formula & space group & system & method & volume [Å3/atom] & experiment \\
\hline
wurtzite zinc sulfide & P6_3mc, No. 186 & -3% (0001) biaxial strain & CHGNet 0.3.0 (machine-learned potential) & 20 & unstrained ZnS (P63mc): volume 19.81 Å³/atom (diffraction) \\